Task: estimate the DFT-LDA result for CsCl-type ZrZn.
Answer: density of states within about 0.2 eV of the Fermi level 0.284 states/eV per atom

Q: What does PW91 give for Ag (elemental silver) (under biaxial strain of -3% in the (001) plane, other dimensions fixed)?
A: The density of states within about 0.2 eV of the Fermi level is 0.250 states/eV per atom, the mean Fermi velocity is 14.55 10⁵ m/s, the Drude plasma energy (mean over directions) is 9.490 eV, the Drude plasma energy (in the basal plane) is 9.487 eV, the Drude plasma energy (along c) is 9.495 eV and the resistivity times mean free path, ρλ (mean over directions) is 8.063 10⁻¹⁶ Ω m².
As measured, unstrained Ag (Fm-3m) has a plasma energy of 9.1 eV (Drude, interband term separate), a plasma energy of 9.2 eV (Drude plasma energy) and a plasma energy of 9.02 eV (Drude fit to optical data).

Task: estimate the DFT-LDA result for L12 LaPd3 [Pm-3m].
Answer: density of states within about 0.2 eV of the Fermi level 0.237 states/eV per atom

Task: estimate the DFT-LDA result for Hf2NbC2N [I4mm].
Answer: density of states within about 0.2 eV of the Fermi level 0.288 states/eV per atom

Q: What does r2SCAN meta-GGA give for beta-SrSi2 [I41/amd]?
A: The density of states within about 0.2 eV of the Fermi level is 0.272 states/eV per atom, the Drude plasma energy (mean over directions) is 3.566 eV, the Drude plasma energy (in the basal plane) is 3.894 eV, the Drude plasma energy (along c) is 2.797 eV, the resistivity times mean free path, ρλ (mean over directions) is 25.61 10⁻¹⁶ Ω m² and the resistivity times mean free path, ρλ (in the basal plane) is 21.98 10⁻¹⁶ Ω m².

Task: estimate the r2SCAN meta-GGA result for CsCl-type ScCu.
Answer: density of states within about 0.2 eV of the Fermi level 0.630 states/eV per atom and mean Fermi velocity 5.390 10⁵ m/s

Task: estimate the r2SCAN meta-GGA result for HfNbC2 [P-3m1].
Answer: density of states within about 0.2 eV of the Fermi level 0.301 states/eV per atom and mean Fermi velocity 5.780 10⁵ m/s

Task: estimate the PBE+D3(BJ) result for CdO [Fm-3m] (+1.5% biaxial strain in the (111) plane, other dimensions held) (remark: doubtful).
Answer: density of states within about 0.2 eV of the Fermi level 0.048 states/eV per atom

Task: estimate the r2SCAN meta-GGA result for cubic tungsten silicide WSi [Pm-3m] (cell parameters taken from RuSi).
Answer: density of states within about 0.2 eV of the Fermi level 0.930 states/eV per atom, mean Fermi velocity 5.308 10⁵ m/s, Drude plasma energy (mean over directions) 9.113 eV and resistivity times mean free path, ρλ (mean over directions) 3.979 10⁻¹⁶ Ω m²

Q: What does r2SCAN+D3(BJ)-ATM give for Al2Sn [Fm-3m] (on the lattice of Mg2Sn) (remark: doubtful)?
A: The density of states within about 0.2 eV of the Fermi level is 0.228 states/eV per atom.

Task: estimate the optB86b-vdW result for trigonal Mo2NbCN2 [P3m1] (cell parameters taken from Ta2NbCN2).
Answer: density of states within about 0.2 eV of the Fermi level 0.346 states/eV per atom

Q: What does PBE+SOC give for NbC [P-6m2] (on the lattice of MoC)?
A: The density of states within about 0.2 eV of the Fermi level is 0.685 states/eV per atom and the mean Fermi velocity is 4.252 10⁵ m/s.

Task: estimate the DFT (PBEsol) result for NiAs-type titanium monoarsenide.
Answer: density of states within about 0.2 eV of the Fermi level 0.799 states/eV per atom, mean Fermi velocity 3.021 10⁵ m/s, shear modulus (Hill average) 68.71 GPa, Young's modulus (Hill average) 174.6 GPa, elastic constant C11 176.9 GPa and elastic constant C12 72.20 GPa

Task: estimate the r2SCAN meta-GGA result for AuIn2 [Fm-3m].
Answer: density of states within about 0.2 eV of the Fermi level 0.333 states/eV per atom, mean Fermi velocity 11.98 10⁵ m/s, Drude plasma energy (mean over directions) 7.548 eV and resistivity times mean free path, ρλ (mean over directions) 11.15 10⁻¹⁶ Ω m²

Q: What does DFT (PBEsol) give for Cu3Au-type ZrIr3?
A: The density of states within about 0.2 eV of the Fermi level is 0.690 states/eV per atom, the mean Fermi velocity is 5.189 10⁵ m/s, the shear modulus (Hill average) is 167.7 GPa, the Young's modulus (Hill average) is 424.0 GPa, the elastic constant C11 is 448.1 GPa and the elastic constant C12 is 225.8 GPa.

Task: estimate the DFT (PBE) result for rock-salt ZrC [Fm-3m].
Answer: density of states within about 0.2 eV of the Fermi level 0.153 states/eV per atom and mean Fermi velocity 5.581 10⁵ m/s

Q: What does AM05 give for trigonal sodium fluoride Na2F [P-3m1]?
A: The density of states within about 0.2 eV of the Fermi level is 0.156 states/eV per atom and the mean Fermi velocity is 8.281 10⁵ m/s.

Q: What does DFT (PBE) give for trigonal NbSiC2 [P3m1] (remark: doubtful: the average over energy may be far from the value at the Fermi level itself, and can even change the other way)?
A: The density of states within about 0.2 eV of the Fermi level is 0.383 states/eV per atom.

Task: estimate the r2SCAN meta-GGA result for H-phase Ti2CS (under an applied pressure of 2.5 GPa).
Answer: density of states within about 0.2 eV of the Fermi level 0.252 states/eV per atom

Q: What does DFT (PBE) give for tetragonal Ni2Si (dinickel silicide) [I4/mmm] (cell parameters taken from Pt2Si)?
A: The density of states within about 0.2 eV of the Fermi level is 0.657 states/eV per atom, the mean Fermi velocity is 4.700 10⁵ m/s and the largest spin moment on one atom is 0.000 μB.

Task: estimate the DFT-LDA result for tetragonal Sc-Au compound ScAu2 [I4/mmm].
Answer: density of states within about 0.2 eV of the Fermi level 0.346 states/eV per atom and mean Fermi velocity 5.810 10⁵ m/s

Task: estimate the PBE+SOC result for antifluorite dimagnesium stannide [Fm-3m] (under biaxial strain of -1.5% in the (001) plane).
Answer: density of states within about 0.2 eV of the Fermi level 0.089 states/eV per atom

Q: What does r2SCAN meta-GGA give for Nb3Ir [Pm-3n]?
A: The density of states within about 0.2 eV of the Fermi level is 0.569 states/eV per atom.

Task: estimate the DFT (PBEsol) result for cubic Au-Ga compound AuGa2 [Fm-3m] (uniaxial strain ε = +2.4% along [001]).
Answer: density of states within about 0.2 eV of the Fermi level 0.304 states/eV per atom, mean Fermi velocity 11.20 10⁵ m/s, Drude plasma energy (mean over directions) 7.659 eV, Drude plasma energy (in the basal plane) 7.536 eV, Drude plasma energy (along c) 7.899 eV and resistivity times mean free path, ρλ (mean over directions) 10.22 10⁻¹⁶ Ω m²

Q: What does PW91 give for hexagonal Li-Pt compound LiPt [P-6m2] (remark: doubtful)?
A: The density of states within about 0.2 eV of the Fermi level is 0.297 states/eV per atom.

Q: What does r2SCAN meta-GGA give for rhombohedral nickel tin telluride Ni3Sn2Te2 [R-3m]?
A: The density of states within about 0.2 eV of the Fermi level is 0.639 states/eV per atom.

Q: What does DFT (PBEsol) give for NiAs-type scandium monotelluride?
A: The density of states within about 0.2 eV of the Fermi level is 0.764 states/eV per atom, the mean Fermi velocity is 3.458 10⁵ m/s, the Drude plasma energy (mean over directions) is 3.227 eV, the Drude plasma energy (in the basal plane) is 2.928 eV, the Drude plasma energy (along c) is 3.754 eV and the resistivity times mean free path, ρλ (mean over directions) is 17.43 10⁻¹⁶ Ω m².

Q: What does DFT (PBEsol) give for AlB2-type zirconium boride [P6/mmm]?
A: The density of states within about 0.2 eV of the Fermi level is 0.103 states/eV per atom, the shear modulus (Hill average) is 242.7 GPa, the Young's modulus (Hill average) is 550.5 GPa, the elastic constant C11 is 585.8 GPa, the elastic constant C12 is 58.04 GPa and the elastic constant C13 is 129.5 GPa.
In the lab, it shows a shear modulus of 220 GPa (ceramic), a Young's modulus of 500 GPa (ceramic, 298 K, hot-pressed, transverse direction, some anisotropy, pulse-echo), a C11 of 567.8 GPa (single crystal, 300 K), a C12 of 57 GPa (hexagonal) and a C13 of 120.5 GPa (single crystal, 300 K).

Q: What does optB88-vdW give for CsCl-type osmium monosilicide?
A: The density of states within about 0.2 eV of the Fermi level is 0.157 states/eV per atom and the mean Fermi velocity is 9.043 10⁵ m/s.

Task: estimate the DFT (PBEsol) result for TaMo3N4 [P-6m2].
Answer: density of states within about 0.2 eV of the Fermi level 0.328 states/eV per atom, shear modulus (Hill average) 242.0 GPa, Young's modulus (Hill average) 597.2 GPa, elastic constant C11 644.0 GPa, elastic constant C12 203.9 GPa and elastic constant C13 223.0 GPa

Q: What does PBE+SOC give for tetragonal Cu-Al compound CuAl4 [I4/m]?
A: The density of states within about 0.2 eV of the Fermi level is 0.356 states/eV per atom.

Task: estimate the DFT (PBEsol) result for rhombohedral Sb [R-3m] (remark: doubtful: the k-mesh, or the interpolation on it, may be too coarse).
Answer: density of states within about 0.2 eV of the Fermi level 0.082 states/eV per atom